r²SCAN+D3(BJ) predicts that a neutral As vacancy (site 4 of 5) in Al₇P₂As₅ (Cm) (42-atom cell, from the pure elements) (remark: doubtful: it includes the strain energy of another functional's geometry) has an E_f of 4.6 eV.

DFT-PBEsol predicts that Bi on the Si site in β1-Ni₃Si (1 in 8) has a substitutional energy of 3.2 eV.

DFT-PBEsol gives a (001) film of Ni5SnAs2 (about 11 Å thick (on the ordered crystal's own axes), with P for the outermost As) a density of states within about 0.2 eV of the Fermi energy of 0.638 states/eV per atom.

hybrid DFT (HSE06) predicts that the neutral As self-interstitial in In₈P₆AsSb (Pm) (32-atom cell) has a theoretical largest spacing between adjacent energy levels near the Fermi level of 0.206 eV and a theoretical energy of the lowest unoccupied state relative to the highest occupied state of 0.000 eV.

hybrid DFT (HSE06) predicts that In substituting for Sn (site 2 of 2) in PbSn2HgTe4 (P2/m) (25% In) has a density of states within about 0.4 eV of the Fermi energy of 0.287 states/eV per atom.

hybrid DFT (HSE06) gives the (101) surface of Hf2Ni2Sn (P42/mnm) (9.7 Å film) a density of states within about 0.2 eV of the Fermi energy of 0.396 states/eV per atom.

DFT (LDA) predicts that the (112̄0) surface plane of InAu₂Sb (P6̄m2) (4.3 Å film) has a work function Φ of 4.6 eV.

DFT (r2SCAN) gives the (0001) surface plane of Co₂Si₃ (P3̄m1) (13.9 Å film) a work function Φ of 4.8 eV.

DFT (LDA) predicts that Mo on the W site (site 3 of 3) in W₃ReSe₈ (Pmm2) (1 in 6) (remark: doubtful: the average over energy may be far from the value at the Fermi level itself, and can even change the other way) has a density of states within about 0.4 eV of the Fermi energy of 0.226 states/eV per atom.

r²SCAN+D3(BJ) gives Ti2Te5Se (Pm) a volume of 26 Å³ per atom.

DFT (LDA) predicts that a neutral Al vacancy (next to 12 Al) in CoCuAl4 (P3m1) (24-atom cell, from the pure elements) (remark: doubtful: it includes the strain energy of another functional's geometry) has an E_f of 0.9 eV.

r²SCAN+rVV10 gives a sheet of CrSeI (Pmmn) (1 layer) a formation energy per atom of -0.8 eV/atom.

DFT-PBEsol gives Al2Ge2O7 (C2/c) a formation energy per atom of -2.3 eV/atom.

DFT-PBEsol predicts that Cu on the Ti site in MAX-phase Ti₂GaC (1 in 16) has a substitutional energy of 3.6 eV.

HSEsol gives the (010) surface plane of orthorhombic BaVS₃ (22.8 Å film) a largest atomic spin magnetic moment of 1.078 μ_B.

DFT (LDA) gives the (110) surface plane of ordered Mg₀.₈Zn₀.₂In (P4/mmm) (4.5 Å film) (remark: doubtful: it includes the strain energy of another functional's geometry) a surface energy γ of 0.7 J/m2.

DFT-PBEsol gives a neutral Co-on-Sc antisite in ScZrCoGe₂ (C2/m) (30-atom cell, from the pure elements) an E_f of 3.0 eV.

HISS+SOC predicts that AgHgSBr (Pmma) has a theoretical largest spacing between adjacent energy levels near the Fermi level of 3.084 eV and a theoretical energy of the lowest unoccupied state relative to the highest occupied state of 3.084 eV.

DFT-PBEsol gives La₃Au₂Si₄ (C2/m) a density of states within about 0.2 eV of the Fermi energy of 0.491 states/eV per atom, a Hill-averaged shear modulus GH of 57.76 GPa, a VRH-averaged elastic modulus E of 144.9 GPa, a polycrystalline Poisson's ratio ν (Hill average) of 0.255, a longitudinal acoustic velocity (polycrystalline average) of 4.770 km s⁻¹ and a polycrystalline transverse sound velocity of 2.736 km s⁻¹.

DFT (r2SCAN) predicts that the (100) surface plane of TaNi₅ (C2/m) (7.6 Å film) has a mean NN distance of 2.462 Å, a film thickness (nucleus to nucleus) of 6.194 Å and a minimum nearest-neighbour distance of 2.449 Å.

DFT (r2SCAN) gives Se on the C site (next to 3 Hf and 3 W) in Hf₂WTiC₄ (R3m) (1 in 16) a density of states within about 0.4 eV of the Fermi energy of 0.213 states/eV per atom.

PET-OMat-S (machine-learned potential) predicts that Ni₆Zn₂N (Fm3̄m) has a lowest zone-center optical phonon frequency (negative if imaginary) of 109.2 1/cm.

HSE12s predicts that the (101̄0) surface plane of Rb₂LiTiCl₆ (P3̄m1) (12.1 Å film) has an ionization potential of 5.9 eV.

DFT-PBEsol predicts that SrSeO₃ (Pnma) has a volume of 15 Å³ per atom. In experiments on SrSeO3 (P21/m), the volume is 15.29 Å³/atom (295 K, diffraction).